crystal  symmetry  system  lab value  theory  remark  result
O6SnSr2Zr  I4/m, No. 87  uniaxial [001] strain of +1.6%  -  DFT-PBEsol  -  total energy per atom referenced to zero strain 2.682 meV atom⁻¹; uniaxial stress (tension positive) 4.064 GPa
NTi  -  applied [110]–[001] shear of +1.8%  -  DFT-PBE  without LO-TO splitting  highest optical phonon frequency at Γ 508 cm⁻¹
GaTe  -  two-dimensional (2D) nanosheet, in-plane ε_xx = ε_yy = +2%  -  DFT-PBEsol  without LO-TO splitting  highest optical phonon frequency at Γ 282 cm⁻¹
L12 Pd3Sn  Pm-3m, No. 221  -  -  PET-MAD-S 1.6 (machine-learned potential)  -  longitudinal wave velocity of the polycrystalline aggregate 4.265 km/s; transverse sound velocity v_t of the polycrystalline aggregate 2.182 km/s; θ_D from elastic constants 288.4 K
CdSSe3Zn3  R3m, No. 160  -  -  Stillinger-Weber (force field)  -  polycrystalline shear modulus in the Voigt-Reuss-Hill approximation 34.58 GPa; E_VRH 89.72 GPa; C11 127.9 GPa; C12 55.55 GPa; C13 44.64 GPa; C33 120.1 GPa
rock-salt HfN  Fm-3m  -  C44 = 150 GPa (295 K, neutron scattering), Poisson's ratio = 0.25 (cubic), Debye temperature = 421 K (calorimetric)  DFT-PBE  -  C44 114.6 GPa; ν (Hill average) 0.261; longitudinal wave velocity of the polycrystalline aggregate 5.938 km/s; transverse sound velocity v_t of the polycrystalline aggregate 3.377 km/s; θ_D from elastic constants 491.5 K
Al2GaGeSr2  Pmm2, No. 25  +1.5% equibiaxial strain in (100), other strain components zero  -  DFT-PBE  -  N(E) within ~0.2 eV of E_F 0.351 states/eV per atom
γ-N4Si3  -  -  -  GLLB-SC  doubtful  hole effective mass m_h* harmonically averaged over directions 0.871 m_0